Calculated properties

When TaW2MoSe8 in Pmm2 is calculated with DFT (r2SCAN), the density of states within about 0.4 eV of the Fermi energy is 0.304 states/eV per atom.

When SnSb2Te4 in I-4m2 is calculated with RPBE, the computed band gap Eg is 0.00 eV.

We ran PBE+U on GdRhAl in Pnma and found that its average volume per atom is 19.7 Å³ per atom.

When Pt3Mn (Pm-3m) is measured, the saturation moment per atom is 1.01 μB. We ran DFT (LDA) on L12 Pt3Mn in Pm-3m (spins ferromagnetic) and found that its net spin moment is 1.02 Bohr magnetons per atom.

As measured, BaSrTi2O6 (alloy, Pm-3m) has a band gap of 3.46 eV (film, optical absorption edge). When BaSrTi2O6 in P4/mmm is calculated with DFT-PBEsol, the computed band gap Eg is 1.77 eV.

We ran WC on Ca2LaSiP in P4mm and found that its E_form is -0.38 eV atom⁻¹.

When Y2ScIn3N6 in C2 (+0.8% uniaxial strain along [001]) is calculated with DFT-PBEsol, the strain energy per atom is 0.665 meV per atom and the uniaxial tensile stress (negative in compression) is 2.108 GPa.

When GdZnTl in P63/mmc is calculated with PBEsol+U, the maximum spin magnetic moment on a single atom is 7.016 μB.

When Hf2ZrS6 in P-3m1 is calculated with r2SCAN+D3(BJ), the average volume per atom is 22.5 Å³ per atom.

When SnGeO4 in Cmmm is calculated with DFT-PBE, the E_form is -1.42 eV atom⁻¹.

We ran DFT (LDA) on Cd4SSe2Te in Pm (-1% biaxial strain in the (001) plane) (remark: doubtful: the gap is so narrow that the bands may be crossed or inverted) and found that its computed band gap Eg is 0.11 eV.

We ran DFT-PBEsol on BiCuCoSn in P3m1 and found that its density of states within about 0.2 eV of the Fermi energy is 0.622 states/eV per atom, its average Fermi velocity is 4.918 10⁵ m/s, its unscreened plasma energy averaged over polarisation directions is 4.834 eV, its Drude plasma frequency for light polarized in the basal plane is 5.395 eV, its ħω_p,c is 3.450 eV and its ρ0λ averaged over transport directions is 11.26 10⁻¹⁶ Ω m².

We ran SevenNet-0 (machine-learned potential) on ScPb2NbO6 in Pmm2 and found that its E_form is -2.29 eV atom⁻¹.

We ran DFT (LDA) on Sn2GePb5 in Pmm2 (+2% biaxial strain in the (001) plane) and found that its density of states within about 0.2 eV of the Fermi energy is 0.225 states/eV per atom.

We ran vdW-DF on Cu2In in Amm2 (on the lattice of Ag2In) and found that its computed band gap Eg is 0.00 eV.

When Ag6SiMoO8 in R3 is calculated with PET-OMat-S (machine-learned potential), the B0 is 46 GPa.

As measured, CdSe (P63mc) has a band gap of 1.74 eV (α, 298 K). We ran HSE06@PBE on wurtzite CdSe in P63mc and found that its computed band gap Eg is 1.45 eV.

We ran DFT-PBE on TaVO4 in P2/m (remark: not the ground state) and found that its maximum spin magnetic moment on a single atom is 1.424 μB.

When MgGe2O4 in Imma is calculated with MACE-MPA-0 (machine-learned potential), the isotropic shear modulus μ (Hill approximation) is 28.30 GPa, the polycrystalline Young's modulus (Hill) is 77.87 GPa, the VRH Poisson's ratio is 0.376, the longitudinal wave velocity of the polycrystalline aggregate is 5.566 km s⁻¹, the speed of sound (shear waves, polycrystal) is 2.484 km s⁻¹ and the θD^el is 363.6 K.

When a 2D sheet of GaTe is calculated with PBE+D3(BJ), the computed direct band gap is 1.544 eV.

Experiment gives BaSnO3 (Pm-3m) a band gap of 3.1 eV (perovskite). We ran SCAN on cubic BaSnO3 in Pm-3m and found that its computed band gap Eg is 1.49 eV.

When In2PAs in P-4m2 (+3% uniaxial strain along [100]) is calculated with PBE+D3(BJ) (remark: doubtful: the gap is so narrow that the bands may be crossed or inverted), the computed band gap Eg is 0.04 eV.

When Mn2Sb2Te5 in P-3m1 (spins alternating (10-11) planes) is calculated with rev-vdW-DF2, the mass density is 6.402 g/cm^3 and the mean nearest-neighbour distance is 2.929 Å.

When TaW2N3 in P-62c is calculated with DFT-PBE, the E_form is -0.44 eV atom⁻¹.

When Na2BaMgP2O8 in P-3 (-0.75% biaxial strain in the (0001) plane) is calculated with DFT-PBE, the frequency of the lowest Γ-point optical mode (negative values denote imaginary frequencies) is 82.49 cm^-1, the direction-averaged optical dielectric constant is 2.794, the long-wavelength refractive index n∞ averaged over polarisation directions is 1.671 and the ne − no is -0.005.

When In2GeSiO7 in Cm is calculated with GW (G₀W₀@PBE), the computed direct band gap is 3.998 eV.

We ran PET-MAD-S 1.6 (machine-learned potential) on ZrWSi4 in C2/m (remark: without LO-TO splitting) and found that its highest phonon wavenumber at q = 0 (without LO–TO splitting) is 373 cm^-1.

When MgO (Fm-3m) is measured, the volume is 9.34 Å³/atom (diffraction). When zinc blende MgO is calculated with DFT (r2SCAN), the average volume per atom is 11.9 Å³ per atom.

When NdCoB2 in Pmn21 is calculated with DFT-PBE, the average volume per atom is 12.7 Å³ per atom.

We ran PET-MAD-S 1.6 (machine-learned potential) on In3AlP3Sb in Amm2 (remark: without LO-TO splitting) and found that its highest phonon wavenumber at q = 0 (without LO–TO splitting) is 402 cm^-1.

When PtPdSe2S2 in P21/c (+1.6% biaxial strain in the (001) plane) is calculated with DFT-PBE (remark: doubtful: it relaxed to a cell whose proportions differ from the given one's by over 8%), the hole effective mass mh* harmonically averaged over directions is 1.251 m0, the strain energy per atom is 3.398 meV per atom and the mean in-plane normal stress in the tension-positive convention is 1.379 GPa.

When VNi2B12 in C2/c is calculated with DFT-PBE, the E_form is 0.09 eV atom⁻¹.